At the PBEsol level, a HfN<sub>3</sub>Zr<sub>2</sub>(10-10) slab (P-3m1) (d<sub>slab</sub> = 8.3 Å) shows a mean NN distance of 2.140 angstrom, a z<sub>max</sub> − z<sub>min</sub> of the slab's atomic positions of 7.037 angstrom and a shortest interatomic distance of 2.019 angstrom.

At the LDA level, a sheet of HfSn2S6 (C2/m) (2 layers) shows an ionisation energy of 6.69 eV.

According to LDA, TaNbC2 (P-6m2) has an average volume per atom of 12.7 Å³ per atom.

According to LDA, GePb<sub>2</sub>Si (Pmm2) has a calculated bandgap of 0.00 eV.

At the LDA level, an AlGaInSb<sub>3</sub>(11-20) slab (P3m1) (d<sub>slab</sub> = 9.0 Å) shows an E<sub>vac</sub> − E<sub>CBM</sub> of 4.00 eV.

At the PBE level, vanadium incorporated on the zirconium sublattice in AlB<sub>4</sub>Zr (Pmmm) (+1% in-plane biaxial strain, (001)-oriented (hexagonal parent {10-10}), doping level 1 in 4) shows a unit-cell edge length a of 3.143 angstrom, a b of 3.458 angstrom, a c of 5.250 angstrom, a mean dopant–neighbour distance over the 12 closest atoms of 2.458 angstrom and a volume change per atom of -0.938 %.

According to HSE06@PBE, a sheet of InGa3Se4 (Cm) (1 layer) (remark: doubtful) has an ionisation energy of 6.31 eV.

At the PBEsol level, the (010) surface of HfWN2O2 (Pc) (15.1 Å film) shows an ionisation energy of 6.60 eV.

At the PBE level, a NbP<sub>2</sub>Ta(010) slab (Imm2) (d<sub>slab</sub> = 5.0 Å) shows a mean NN distance of 2.460 angstrom, a z<sub>max</sub> − z<sub>min</sub> of the slab's atomic positions of 3.405 angstrom and a shortest interatomic distance of 2.387 angstrom.

According to HSE03, a neutral xenon interstitial in NaS<sub>2</sub>Yb (R-3m) (periodic cell with 28 atoms) (remark: 4f levels left out) has a calculated maximum gap around the Fermi energy of 2.761 eV and a calculated E<sub>gap</sub> (HOMO-LUMO) of 2.761 eV. Measurements on undoped NaS2Yb (R-3m) find a band gap of 2.7 eV (optical absorption).

According to r2SCAN, an AgAsBa(11-20) slab (P6<sub>3</sub>/mmc) (d<sub>slab</sub> = 9.1 Å) has a surface energy γ of 0.77 J m⁻².

At the PBE level, a Ba<sub>2</sub>Ge(010) slab (Pnma) (d<sub>slab</sub> = 8.2 Å) shows a work function of 2.22 eV.

According to PBE, As<sub>2</sub>In<sub>5</sub>P<sub>3</sub> (Cm) has an E<sub>f</sub> of -0.24 eV per atom.

According to HSE06@PBE, an IIn(001) slab (Cmcm) (d<sub>slab</sub> = 11.7 Å) has an ionisation energy of 5.66 eV.

At the PBEsol level, the (111) surface of L12 Fe3Ni (Pm-3m) (4.0 Å film) shows a N(E) within ~0.2 eV of E<sub>F</sub> of 1.175 states/eV per atom, a spin polarization ratio near the Fermi energy of -69.16 % and a largest atomic spin magnetic moment of 2.624 μB.

According to LAK, gold incorporated on the silver sublattice in AgLi<sub>2</sub>Sn (F-43m) (substitution level 1/8) (remark: doubtful: it includes the strain energy of another functional's geometry) has a ΔE<sub>sub</sub> of -0.71 eV.

According to r2SCAN, a neutral carbon interstitial in CSnTi<sub>2</sub> MAX phase (+1.6% biaxial strain in the (0001) plane of the ordered structure, 32-atom supercell) has a N(E) within ~0.4 eV of E<sub>F</sub> of 0.475 states/eV per atom.

At the LAK level, the (11-20) surface of delafossite AgInO2 (R-3m) (6.6 Å film) shows an E<sub>vac</sub> − E<sub>CBM</sub> of 4.40 eV.

At the HSE06@PBE level, the (11-20) surface of InGaAlAs3 (P3m1) (6.2 Å film) shows a calculated bandgap of 1.03 eV.

At the PBE level, an AlN<sub>4</sub>ScY<sub>2</sub>(11-20) slab (R3m) (d<sub>slab</sub> = 4.9 Å) shows an E<sub>vac</sub> − E<sub>CBM</sub> of 2.90 eV.

At the PBEsol level, In4Ga2NSb5 (P3m1) shows an average volume per atom of 29.2 Å³ per atom.

At the PBEsol level, NaLaZr2O6 (I-42m) shows an average volume per atom of 13.5 Å³ per atom.

At the PBE0@PBE level, a 2D form of AgNO<sub>2</sub> (Imm2) (1-layer slab) shows an ionisation energy of 7.71 eV.

At the PBE level, a neutral nitrogen antisite on the carbon site in CN<sub>2</sub>Zr<sub>3</sub> (I4/mmm) (30-site supercell, all Δμ = 0 relative to the elemental phases) shows an E<sub>form</sub> of -1.53 eV.

At the PBE level, a neutral Zr-on-Hf antisite (next to 2 S and 4 Se) in a sheet of Hf2ZrS3Se3 (27-atom cell) shows an ionisation energy of 5.81 eV.

According to r2SCAN, a Ba<sub>4</sub>Sr(100) slab (I4/m) (d<sub>slab</sub> = 16.2 Å) has a calculated bandgap of 0.00 eV.

At the HSE06@PBE level, an O<sub>3</sub>Y<sub>2</sub>(0001) slab (R-3c) (d<sub>slab</sub> = 5.1 Å) shows an E<sub>vac</sub> − E<sub>CBM</sub> of 1.09 eV. As measured, O3Y2 (Ia-3) has an electron affinity of 1.84 eV.

At the PBEsol level, CuInO<sub>8</sub>W<sub>2</sub> (C2/c) shows a calculated bandgap of 0.69 eV.

At the optB88-vdW+U level, HfTaNbTiO₈ (Cmm2, #35) shows an average volume per atom of 12.2 Å³ per atom.

At the PBEsol level, GeHfO<sub>7</sub>Y<sub>2</sub> (Cm) shows an E<sub>f</sub> of -3.15 eV per atom.

According to PET-MAD-S 1.6 (machine-learned potential), NaNbSeS (P-6m2) has a lowest ω<sub>opt</sub>(Γ) (< 0 if imaginary) of 47.48 1/cm.

According to HSE06, a 2D form of 1T-HfS<sub>2</sub> (4L) has an ionisation energy of 6.85 eV.